SrMgCdSn2 (F222, #22) by DFT (PBEsol) → average volume per atom 27.4 Å³ per atom
ordered Si0.1Ge0.9 (Cm, #8) by HSE12s → average volume per atom 22.6 Å³ per atom
NiCu2Al (P4/mmm, #123) by DFT (PBEsol) → average volume per atom 11.5 Å³ per atom
Ga3Al2As4Sb (R3m, #160) by r2SCANh → average volume per atom 23.8 Å³ per atom
BeZn4S3Te2 (R3m, #160), +1% biaxial strain in the (10-10) plane by r2SCAN meta-GGA → average volume per atom 22.3 Å³ per atom
Heusler ScPd2Sn (Fm-3m, #225) by r2SCAN meta-GGA → average volume per atom 17.5 Å³ per atom; vs experiment: volume = 17.19 Å³/atom (diffraction)
Nb7Cu (P4/mmm, #123) by GFN1-xTB (tight binding) → average volume per atom 18.4 Å³ per atom
BaMgPd2 (R-3m, #166) by SOGGA → average volume per atom 24.0 Å³ per atom